DFT results

Compound & Symmetry & Case & Functional & Remark & Result & experiment \\
\hline
HfCrTiN3 & Imm2, No. 44 & - & GGA-PBE & - & DOS near E_F (about ±0.2 eV) 0.352 states/eV per atom; near-E_F spin polarization -18.78 %; maximum site-projected spin moment 2.113 Bohr magnetons & - \\
Fe2CoPt & Pmmm & - & EAM (force field) & - & mean atomic volume 11.9 A^3/atom & - \\
Ga3PAs2 & I-4m2, No. 119 & lattice fixed to that of Al3PAs2 & GGA-PBEsol & - & electron band mass 0.05 mₑ & - \\
MnFePdNi & Pmmm, No. 47 & - & WC & - & total magnetic moment per atom 1.85 Bohr magnetons per atom & - \\
CuO & P42/mmc & +2.4% biaxial strain in the (001) plane & SevenNet-l3i5 (machine-learned potential) & - & E(ε) − E(0) 7.020 meV atom⁻¹; direction-averaged in-plane stress σ_ip (positive for tension) 4.160 GPa & - \\
rock-salt LaP & Fm-3m & - & GGA-PBE & - & Hill shear modulus 44.73 GPa; VRH Young's modulus 111.3 GPa; single-crystal elastic constant C11 162.9 GPa; single-crystal elastic constant C12 27.51 GPa; single-crystal elastic constant C44 33.70 GPa; ν (Hill average) 0.244 & - \\
TaTiCo6 & P-6m2, No. 187 & - & GGA-PBEsol & - & DOS near E_F (about ±0.2 eV) 1.171 states/eV per atom & - \\
cubic indium nitride & - & +3% strain along [110], no Poisson relaxation & GFN1-xTB (tight binding) & without LO-TO splitting & highest phonon wavenumber at q = 0 (without LO–TO splitting) 413 1/cm & InN (F-43m): highest zone-centre phonon = 457 cm⁻¹ (film, Raman scattering) \\
A15 V3Pt & Pm-3n, No. 223 & biaxially strained by +3% in the (110) plane & GGA-PBE & - & ρ 10.03 g/cc; mean nearest-neighbor separation 2.480 angstrom; minimum first-shell coordination distance d_min of Pt 2.659 angstrom; distance from platinum to the furthest atom in its first coordination sphere 2.751 angstrom; strain perpendicular to the (110) plane -2.488 % & - \\
ordered Mg0.25Zn0.75O & Pmm2, No. 25 & - & revPBE & - & electron band mass 0.23 mₑ & - \\
KScHf2O6 & Amm2, No. 38 & external pressure of 10 GPa & r²SCAN & - & distance from scandium to the furthest atom in its first coordination sphere 1.985 angstrom; volumetric strain -5.641 % & - \\
Sr3Nb2SnO9 & P4/mmm, No. 123 & - & GGA-PBEsol & - & DOS near E_F (about ±0.4 eV) 0.178 states/eV per atom & - \\